{"formula": "Co3 Ru2 Si5", "sg": "P4/mmm, No. 123", "case": "(110) surface plane, t_film = 8.1 Å", "xc": "r²SCAN", "density of states within about 0.2 eV of the Fermi level [states/eV per atom]": 0.456}
{"formula": "Ga1 In2 S1 Se2", "sg": "Cm, No. 8", "case": "two-dimensional crystal, 2 layers thick", "xc": "PBE+D3(BJ)", "cleavage energy [J/m2]": 0.30}
{"formula": "Mo1 O9 W2", "sg": "P-3m1, No. 164", "xc": "PET-OMAD-S (machine-learned potential)", "shear modulus (Hill average) [GPa]": 120.4, "Young's modulus (Hill average) [GPa]": 307.0, "highest zone-centre vibration of the computed cell [cm⁻¹]": 1009}
{"formula": "A15 Nb3Al", "xc": "GGA-PBEsol", "lattice constant a [Å]": 5.139, "experiment": "a = 5.19 Å (A15)"}
{"formula": "ordered Sn0.5Ge0.25Si0.25O2", "sg": "Pm, No. 6", "xc": "GGA-PBEsol", "mean distance from Sn to its 6 nearest neighbours [Å]": 2.042}
{"formula": "TiPtS4", "sg": "P-3m1", "case": "In substituting for Ti, 1 in 4", "xc": "rev-vdW-DF2", "density of states within about 0.4 eV of the Fermi level [states/eV per atom]": 0.184}
{"formula": "ordered In0.5Al0.5N", "sg": "P3m1, No. 156", "case": "(11-20) surface plane, t_film = 5.0 Å", "xc": "GGA-PBE", "remark": "doubtful: it includes the strain energy of another functional's geometry", "surface energy [J/m2]": 1.56}
{"formula": "Hf1 Pd1 Si1", "sg": "Pnma, No. 62", "xc": "GGA-PBEsol", "volume [Å³/atom]": 15.9, "experiment": "volume 16.05 Å³/atom (diffraction)"}
{"formula": "Br4 Cd2 F2 Zn1", "sg": "I4/mmm, No. 139", "xc": "DFT-LDA", "remark": "doubtful", "hole mass (harmonic mean over directions) [m_e]": 0.538}
{"formula": "Ti2NbCN2", "sg": "Immm", "case": "(001) surface, 9.1 Å film", "xc": "GGA-PBEsol", "mean distance to the nearest neighbour [Å]": 2.079, "distance between the film's outermost nuclei [Å]": 7.550, "shortest distance between two atoms [Å]": 2.020}
{"formula": "Cd1 Ge1 Li2 Se4", "sg": "I-42m, No. 121", "case": "indium on the cadmium site (InCd), 1-in-5 replacement", "xc": "PET-OMAD-S (machine-learned potential)", "substitution energy [eV]": 0.10}
{"formula": "alpha-Ge", "case": "(001) surface plane, 4.3-Å-thick slab passivated with hydrogen", "xc": "RPBE", "calculated band gap [eV]": 2.11}
{"formula": "Te-I", "case": "(0001) surface plane, t_film = 15.9 Å", "xc": "GGA-PBEsol", "work function [eV]": 4.46, "experiment": "Te (P3121): work function 4.95 eV"}
{"formula": "Co", "sg": "Fm-3m, No. 225", "case": "(001) surface plane, t_film = 8.8 Å", "xc": "WC", "density of states within about 0.2 eV of the Fermi level [states/eV per atom]": 1.207, "spin polarisation near the Fermi level [%]": -74.56, "largest spin moment on one atom [μB]": 1.870}
{"formula": "L12 PtNi3", "sg": "Pm-3m, No. 221", "case": "(111) surface plane, t_film = 4.2 Å", "xc": "GGA-PBE", "density of states within about 0.2 eV of the Fermi level [states/eV per atom]": 1.797, "spin polarisation near the Fermi level [%]": -77.93, "largest spin moment on one atom [μB]": 0.795}
{"formula": "ordered Si0.5Ge0.5", "sg": "Pmma, No. 51", "xc": "GGA-PBEsol", "lattice constant a [Å]": 3.924, "lattice constant b [Å]": 3.934, "lattice constant c [Å]": 5.554}
{"formula": "CuPt-ordered GaAs0.5Sb0.5", "sg": "R3m, No. 160", "case": "neutral gallium vacancy defect (VGa) (next to 3 As and 1 Sb), calculated in a cell of 28 atoms", "xc": "GGA-PBE", "mean outward shift of the defect site's first shell of neighbours [Å]": -0.199, "largest shift of a host atom [Å]": 0.384}
{"formula": "ordered In0.5Ga0.5P0.5As0.5", "sg": "Cm, No. 8", "case": "(010) surface plane, t_film = 4.1 Å", "xc": "PW91", "ionization energy [eV]": 5.24}
{"formula": "ordered Al1.5Ga0.5O3", "sg": "R3, No. 146", "case": "zinc on the gallium site (ZnGa), 1-in-4 replacement", "xc": "PET-OMat-S (machine-learned potential)", "substitution energy [eV]": 2.19}
{"formula": "ordered Sc0.8Al0.2N", "sg": "R-3m, No. 166", "case": "carbon on the nitrogen site (CN) (site 3 of 3), 1-in-20 replacement", "xc": "GGA-PBEsol", "remark": "doubtful", "net spin moment of the cell [μB]": 0.083, "largest spin moment on one atom [μB]": 0.030}
{"formula": "ordered PtS0.5Se1.5", "sg": "P3m1, No. 156", "case": "antimony on the sulfur site (SbS), 1-in-4 replacement", "xc": "DFT-LDA", "density of states within about 0.4 eV of the Fermi level [states/eV per atom]": 0.262}
{"formula": "CdZnSeTe", "sg": "P3m1", "case": "(11-20) surface, 6.4 Å film", "xc": "MACE-MPA-0 (machine-learned potential)", "surface energy [J/m2]": 0.22}
{"formula": "Mo1 S6 W2", "case": "two-dimensional crystal", "xc": "revPBE", "electron affinity [eV]": 3.94}
{"formula": "Cd1 Pb1 S1 Se1", "sg": "R3m, No. 160", "xc": "DFT-LDA", "elastic Debye temperature [K]": 198.3}